Calculated properties

B2 BeCo | DFT-PBEsol | volume 8.4 Å³ per atom; vs experimental value: volume 8.85 Å³/atom (diffraction)
Ga₂B₄N₃P₃ in Cm | DFT-PBEsol | volume 13.3 Å³ per atom
In₂SeS in R3m | PET-MAD-S 1.6+D3(BJ) (machine-learned potential) | volume 27.7 Å³ per atom
rhombohedral BaTiO3 in R3m | CHGNet 0.3.0 (machine-learned potential) | volume 13.6 Å³ per atom; vs experimental value: volume 12.84 Å³/atom (diffraction)